According to PBE+D3(BJ), neutral hafnium on the zirconium site in ordered Hf<sub>0.5</sub>Zr<sub>0.5</sub>STe in P3m1, trigonal (24-atom cell) has a density of states within about 0.4 eV of the Fermi energy of 0.210 states/eV per atom. At the PBEsol level, an arsenic atom occupying a silicon lattice site in B31 nickel monosilicide (25% As) shows a density of states within about 0.4 eV of the Fermi energy of 0.369 states/eV per atom. According to SevenNet-0+D3(BJ) (machine-learned potential), a sheet of t-barium tetrafluorostannate (1 layer) has a cleavage energy E<sub>cl</sub> of 0.21 J m⁻². According to revPBE, MoSi2-type Ti2Pd in I4/mmm has a calculated band gap of 0.00 eV. At the PBEsol level, a sheet of ordered Sn<sub>0.5</sub>Si<sub>0.5</sub>S<sub>0.5</sub>Te<sub>0.75</sub>Se<sub>0.75</sub> (remark: doubtful) shows a work function φ of 5.21 eV. According to PBEsol, GaAl4PSb4 in R3m has a lowest zone-center optical phonon frequency (negative if imaginary) of 35.25 cm⁻¹. At the PBEsol level, ordered Hf<sub>0.5</sub>Ti<sub>0.5</sub>GeSi in C2, monoclinic shows a cell length a of 4.995 Å, a b-axis lattice constant of 8.542 Å, a lattice parameter c of 5.066 Å, a ρ of 7.550 g/cm³, a mean distance to the closest neighbouring atom of 2.621 Å and an interaxial angle β in the conventional cell of 119.5 °. According to PBE, ordered Mg<sub>0.5</sub>Zn<sub>0.5</sub>Se in P3m1, trigonal has a bulk elastic modulus of 50 GPa. According to PET-OMat-S (machine-learned potential), ordered Zn<sub>0.75</sub>Cd<sub>0.25</sub>Te in P-43m, cubic has a bulk elastic modulus of 41 GPa. At the PBE level, TiSnO4 in Cmmm (remark: doubtful: it includes the strain energy of another functional's geometry) shows an E<sub>f</sub> of -2.30 eV atom⁻¹. At the PET-OMat-S (machine-learned potential) level, nickel germanide (NiGe) in Pmmn, orthorhombic shows an E<sub>f</sub> of -0.21 eV atom⁻¹. According to PBEsol, the (001) surface of PdSe2 in Pa-3 (12.5 Å film) has a work function φ of 5.00 eV. When PdSe2 (puckered pentagonal layered, Pbca) is measured, the work function is 4.88 eV (film, 20 layers, Kelvin probe force microscopy).